DFT results

r²SCAN gives a (110)-oriented cubic Rb2LaOsO6 surface (space group No. 225) (film thickness 12.1 Å) a calculated band gap of 0.0 eV.
HSE06 predicts that cubic BaPd3O4 (space group No. 223) (remark: doubtful) has a calculated band gap of 0.2 eV.
r²SCAN predicts that a (11-20)-oriented trigonal InGaTe surface (space group No. 156) (film thickness 10.4 Å) has a calculated band gap of 0.0 eV.
HSE06 predicts that a (010)-oriented orthorhombic RuRhPtAl3 surface (space group No. 38) (film thickness 8.3 Å) has a calculated band gap of 0.0 eV.
HISS gives the (100) surface of TiIn3 (space group I4/mmm) (6.2 Å film) a calculated band gap of 0.0 eV.
v2-sregTM predicts that a (0001)-oriented slab of Zr3In (approximately 10 Å thick) has a calculated band gap of 0.0 eV.
r²SCAN predicts that a (100)-oriented monoclinic Ag7Cu2 surface (space group No. 12) (film thickness 4.3 Å) has a calculated band gap of 0.0 eV.
HSE03 gives MgCdCu3Si (space group P63mc) a calculated band gap of 0.0 eV.
HISS gives tetragonal Ti4MoN4 (space group No. 87) a calculated band gap of 0.0 eV.
HISS+SOC gives a (10-10)-oriented trigonal Ti2SnO6 surface (space group No. 162) (film thickness 13.0 Å) a calculated band gap of 4.1 eV.
HISS+SOC predicts that a (001)-oriented monoclinic CsKO surface (space group No. 12) (film thickness 6.8 Å) has a calculated band gap of 1.9 eV.
B3PW91 predicts that triclinic Cu2HgGeS2Se2 (space group No. 1) has a calculated band gap of 1.0 eV.
MS-PBEl predicts that a (010)-oriented orthorhombic Au2Ag3 surface (space group No. 43) (film thickness 10.5 Å) has a calculated band gap of 0.0 eV.
HSE06 predicts that a (110)-oriented slab of MgAuIn (≈9 Å thick, Au → Hg substitution at the outermost Au sites) has a calculated band gap of 0.0 eV.
r²SCAN predicts that a (100)-oriented monoclinic Fe2Pd3Ni surface (space group No. 12) (film thickness 3.9 Å) has a calculated band gap of 0.0 eV.
r²SCAN+rVV10 gives a (010)-oriented monoclinic ordered Hg0.5Zn0.5Se surface (space group No. 8) (film thickness 4.1 Å) a calculated band gap of 1.9 eV.
HSE06 predicts that orthorhombic Ga3Al2P4Sb (space group No. 44) has a calculated band gap of 1.5 eV.
HSE06 predicts that monoclinic KLiZnTe2 (space group No. 12) has a calculated band gap of 2.4 eV.
HSE06 gives CdHg3As8 (space group C222) a calculated band gap of 0.0 eV.
HSE06 predicts that a (10-11)-oriented AlB2-type chromium diboride surface (film thickness 9.6 Å) has a calculated band gap of 0.0 eV. Measurements on bulk CrB2 (P6/mmm) find a band gap of 0 eV (a metal, no gap).
PBEsol predicts that tetragonal YPd5Al2 (space group No. 139) has a calculated band gap of 0.0 eV.
HSE06 gives a (100)-oriented tetragonal Sr2TaO4 surface (space group No. 139) (film thickness 10.0 Å) a calculated band gap of 0.0 eV.
AM05 predicts that Zr3N2 (space group Immm) has a calculated band gap of 0.0 eV.
HSE06 gives tetragonal RuRh2Pd (space group No. 123) a calculated band gap of 0.0 eV.